{"formula": "NaCrSe₂", "sg": "R-3m, no. 166", "measured": "volume = 20.50 Å³/atom (300 K, diffraction)", "xc": "r²SCAN+rVV10", "cell volume per atom [Å³/atom]": 20}